Formula; Space group; System; measured; Functional; Cell volume per atom [Å³/atom]
strontium ferrate(IV); C2/m; -; -; DFT (r2SCAN); 12.1
NaCrAs; P4/nmm; -; -; r2SCAN+rVV10; 19.3
A-site-ordered perovskite YCu3Mn4O12; Im-3; -; volume = 9.54 Å³/atom (diffraction); DFT (r2SCAN); 9.5
LaLuO3; R3c; -; -; DFT (r2SCAN); 15.0
BaU2Te4; Cmcm; -; -; DFT-PBE; 36.5
LiMn5O6; P-1; -; -; r2SCAN+U; 10.3
CuGa5S4; I-4; -; -; DFT (r2SCAN); 20.7
rubidium auride; P6_3/mmc; -; RbAu (Pm-3m): volume = 34.41 Å³/atom (293 K, diffraction); DFT-PBE; 56.0
ScCuGe; R3m; no spin; -; DFT (r2SCAN); 16.8
Ag2TaNbS4; P-6m2; -; -; DFT (r2SCAN); 19.0
BiPdO2I; Cmcm; -; -; hybrid DFT (HSE06); 20.6
nickel tungstate; P2_1/c; -; NiWO4 (P2/c): volume = 10.65 Å³/atom (diffraction); r2SCAN+U; 10.9
C15 ZrFe2; Fd-3m; -; volume = 14.83 Å³/atom (diffraction); DFT (r2SCAN); 14.9
Cr3IrN; P-4m2; -; -; DFT-PBEsol; 10.8
RbSnF3; P31c; -; RbSnF3 (P21/c): volume = 20.64 Å³/atom (296 K, diffraction); DFT-PBEsol; 24.6
CaRu2Ge2; P4/nmm; -; -; DFT (r2SCAN); 18.0
BaPt3ZnSi4; Cmcm; -; -; r2SCAN+rVV10; 17.7
Na4Ag6Hg2S7; Fmm2; -; -; DFT (r2SCAN); 21.8
ZrV2N2; P-42_1m; -; -; DFT-PBE; 11.3
Ga3SiCl6; R3; -; -; r2SCAN+D4; 28.7
LiW2BO8; P2; -; -; DFT (r2SCAN); 11.9
YCo2B2C; I4/mmm; -; -; DFT (r2SCAN); 10.7
NiCoO2; R-3m; -; -; hybrid DFT (HSE06); 9.3
Ba2ThHfO6; I4/m; -; -; DFT (r2SCAN); 16.4
TiTaTe4; P-3m1; -; -; r2SCAN+rVV10; 27.3
nickelskutterudite (NiAs3); Im-3; -; -; DFT (r2SCAN); 18.1
Ti7B10C2; R-3m; -; -; DFT (r2SCAN); 8.9
PrMg4Zn; R3m; -; -; DFT (r2SCAN); 23.4
Cr5O8; F-43m; -; -; DFT (r2SCAN); 10.7
BaCoF4; I4_1/a; -; BaCoF4 (Cmc21): volume = 15.11 Å³/atom (296 K, diffraction); PBE+U; 17.4
Mg7Bi; Fm-3m; -; -; r2SCAN+rVV10; 23.3
NiCr(BO3)2; R-3; -; -; r2SCAN+U; 8.7